| Compound | Space group | System | observed | Method | Result |
|---|---|---|---|---|---|
| MgIn2 | Cm | (010) surface, 5.0 Å film | - | r²SCAN | surface energy 0.49 J/m2 |
| Al6PAs5 | C2 | - | - | GGA-PBEsol | longitudinal speed of sound in a polycrystal 6.059 km/s; transverse speed of sound in a polycrystal 3.401 km/s; elastic Debye temperature 399.6 K |
| VTa2NbC4 | R3m | (11-20) surface, 6.2 Å film | - | HISS | calculated band gap 0.00 eV |
| SrRh6As4 | P-6m2 | point defect Si_{As} (9-fold site), 1 in 12 | - | GGA-PBEsol | density of states within about 0.4 eV of the Fermi level 0.461 states/eV per atom |
| SrCaAg2 | - | thin (110)-oriented layer, about 11 Å thick, with Ba for the outermost Ca | - | GGA-PBEsol | mean distance to the nearest neighbour 3.100 Å; height between the outermost atoms 9.222 Å; distance from a replaced site to the nearest atom of the rest of the film 3.316 Å |
| Mn2NiAl3 (110) | P4/mmm | 3.9 Å film | - | PBEsol+DMFT | largest lasting moment of a d shell in the paramagnet 3.523 μB; largest instantaneous moment of a d shell 3.656 μB |
| Ti3Co2Cu | P-3m1 | - | - | EAM (force field) | lowest optical phonon at the zone centre (negative if imaginary) 113.8 cm⁻¹ |
| Sb2SeTe2 | P2/m | sheet, 1 layer | bulk Sb2SeTe2 (alloy, R-3m): band gap 0.38 eV (4.2 K, infrared transmission) | HSE12 | calculated smallest direct gap 1.297 eV |